Computed values

PbSi₄C₅ (I4̄m2) by PET-OMat-S (machine-learned potential) (remark: without LO-TO splitting) → highest phonon wavenumber at q = 0 (without LO–TO splitting) 848 cm^-1
CoPtNi₆ (P4/mmm) by EAM (force field) (remark: without LO-TO splitting) → highest phonon wavenumber at q = 0 (without LO–TO splitting) 308 cm^-1
ScInAl₂Se₆ (R3) by MACE-MPA-0 (machine-learned potential) (remark: without LO-TO splitting) → highest phonon wavenumber at q = 0 (without LO–TO splitting) 266 cm^-1
TaInPCl, 2D form by MACE-MPA-0 (machine-learned potential) (remark: without LO-TO splitting) → highest phonon wavenumber at q = 0 (without LO–TO splitting) 292 cm^-1
Ru₃Ni₅Ge₂Si₂ (P3m1) by PET-OMat-S (machine-learned potential) (remark: without LO-TO splitting) → highest phonon wavenumber at q = 0 (without LO–TO splitting) 328 cm^-1
LaRu₃GeSi (P6/mmm) by SevenNet-l3i5 (machine-learned potential) (remark: without LO-TO splitting) → highest phonon wavenumber at q = 0 (without LO–TO splitting) 448 cm^-1
Ta2MoGa (Fm-3m), on the lattice of Ta2MoHg by PBEsol (remark: without LO-TO splitting) → highest phonon wavenumber at q = 0 (without LO–TO splitting) 184 cm^-1
wurtzite InN (P63mc), +1.5% uniaxial strain along [1-100], other dimensions held by PBEsol (remark: without LO-TO splitting) → highest phonon wavenumber at q = 0 (without LO–TO splitting) 550 cm^-1 [experimental value: InN (F-43m): highest zone-centre phonon 457 cm⁻¹ (film, Raman scattering)]
Ta₃VO₁₀ (Pm), +1.5% equibiaxial strain in (100) by PET-MAD-S 1.6 (machine-learned potential) (remark: without LO-TO splitting) → highest phonon wavenumber at q = 0 (without LO–TO splitting) 941 cm^-1
Ti3Ta3Al2C4 (P-3m1) by MACE-MPA-0 (machine-learned potential) (remark: without LO-TO splitting) → highest phonon wavenumber at q = 0 (without LO–TO splitting) 664 cm^-1
Ga5YN6 (Cm) by GFN1-xTB (tight binding) (remark: without LO-TO splitting) → highest phonon wavenumber at q = 0 (without LO–TO splitting) 593 cm^-1
In₂S₂Se (P3̄m1) by LDA (remark: without LO-TO splitting) → highest phonon wavenumber at q = 0 (without LO–TO splitting) 276 cm^-1
ordered Cd₀.₅Hg₀.₅Te (P3m1), -1% axial strain in the [112̄0] direction by PET-OMAD-S (machine-learned potential) (remark: without LO-TO splitting) → highest phonon wavenumber at q = 0 (without LO–TO splitting) 144 cm^-1
SrNb₂C₂ (P2/m) by SevenNet-l3i5 (machine-learned potential) (remark: without LO-TO splitting) → highest phonon wavenumber at q = 0 (without LO–TO splitting) 588 cm^-1
Ba₂AlNbO₆ (Fm3̄m) by PBE (remark: without LO-TO splitting) → highest phonon wavenumber at q = 0 (without LO–TO splitting) 720 cm^-1
NiSi2 (Fm-3m) by PET-MAD-S 1.6 (machine-learned potential) (remark: without LO-TO splitting) → highest phonon wavenumber at q = 0 (without LO–TO splitting) 330 cm^-1
Tl₂ZnTiS₄ (C2/m) by PET-MAD-S 1.6 (machine-learned potential) (remark: without LO-TO splitting) → highest phonon wavenumber at q = 0 (without LO–TO splitting) 318 cm^-1
Li₂TiF₆ (P4₂/mnm), under biaxial strain of -4.5% in the (001) plane, other dimensions fixed by PBEsol (remark: without LO-TO splitting) → highest phonon wavenumber at q = 0 (without LO–TO splitting) 720 cm^-1
Al₄C₂TeSe (R3m) by PET-OMAD-S (machine-learned potential) (remark: without LO-TO splitting) → highest phonon wavenumber at q = 0 (without LO–TO splitting) 745 cm^-1
Ni₃P (Pm3̄m) by LDA (remark: without LO-TO splitting) → highest phonon wavenumber at q = 0 (without LO–TO splitting) 328 cm^-1
1T-TiS2 (P-3m1), +2% biaxial strain in the (0001) plane by r²SCAN+rVV10 (remark: without LO-TO splitting) → highest phonon wavenumber at q = 0 (without LO–TO splitting) 361 cm^-1
ZrTa₂C₃ (P3̄m1), +2.4% axial strain in the [0001] direction by PBEsol (remark: without LO-TO splitting) → highest phonon wavenumber at q = 0 (without LO–TO splitting) 649 cm^-1
AlSb, -1.5% equibiaxial strain in (001) by LDA (remark: without LO-TO splitting) → highest phonon wavenumber at q = 0 (without LO–TO splitting) 324 cm^-1 [experimental value: unstrained AlSb (F-43m): highest zone-centre phonon 319 cm⁻¹ (infrared reststrahlen reflectivity)]
ordered Si₀.₁₂₅Ge₀.₈₇₅ (Pmm2), +0.75% shear deformation between [100] and [010] by MACE-MPA-0 (machine-learned potential) (remark: without LO-TO splitting) → highest phonon wavenumber at q = 0 (without LO–TO splitting) 346 cm^-1
GaAlO₃ (R3̄) by PBEsol (remark: without LO-TO splitting) → highest phonon wavenumber at q = 0 (without LO–TO splitting) 703 cm^-1
tetragonal rutile SnO₂ by PBE (remark: without LO-TO splitting) → highest phonon wavenumber at q = 0 (without LO–TO splitting) 696 cm^-1 [experimental value: highest zone-centre phonon 782 cm⁻¹ (rutile, single crystal, B2g, Raman active)]
HfSiO₄ (F4̄3m) by PBE (remark: without LO-TO splitting) → highest phonon wavenumber at q = 0 (without LO–TO splitting) 1055 cm^-1 [experimental value: HfSiO4 (I41/amd): highest zone-centre phonon 1022 cm⁻¹ (powder, Raman spectroscopy)]
Sb₂Se₂Te, 2D form, in-plane ε_xx = ε_yy = +3% by MACE-MPA-0 (machine-learned potential) (remark: without LO-TO splitting) → highest phonon wavenumber at q = 0 (without LO–TO splitting) 190 cm^-1
D022 TiAl₃, -2.4% axial strain in the [110] direction by PBE (remark: without LO-TO splitting) → highest phonon wavenumber at q = 0 (without LO–TO splitting) 377 cm^-1
TiBiO3 (R-3) by SevenNet-0+D3(BJ) (machine-learned potential) (remark: doubtful: it relaxed to a cell whose proportions differ from the given one's by over 8%; without LO-TO splitting) → highest phonon wavenumber at q = 0 (without LO–TO splitting) 616 cm^-1
ordered Ge₀.₂Si₀.₈C (R3m) by PET-OMat-S (machine-learned potential) (remark: without LO-TO splitting) → highest phonon wavenumber at q = 0 (without LO–TO splitting) 904 cm^-1
GeGa₂Te₄ (I4̄m2), same cell size and shape as GeSc₂Te₄ by PBEsol (remark: without LO-TO splitting) → highest phonon wavenumber at q = 0 (without LO–TO splitting) 163 cm^-1